Crystal & Space group & Case & Method & Cell volume per atom [Å³/atom] & expt. \\
\hline
TiTaNb2Mo4 & R-3m, rhombohedral & - & PET-MAD-S 1.6 (machine-learned potential) & 17 & - \\
MgScNO & P4/mmm, tetragonal & at 3 GPa & r2SCAN & 10 & - \\
CaGa2SiN4 & I-42m, tetragonal & - & r2SCAN & 12 & - \\
tetragonal zircon BiVO4 & I41/amd & - & MACE-MPA-0 (machine-learned potential) & 15 & volume 14.63 Å³/atom (diffraction) \\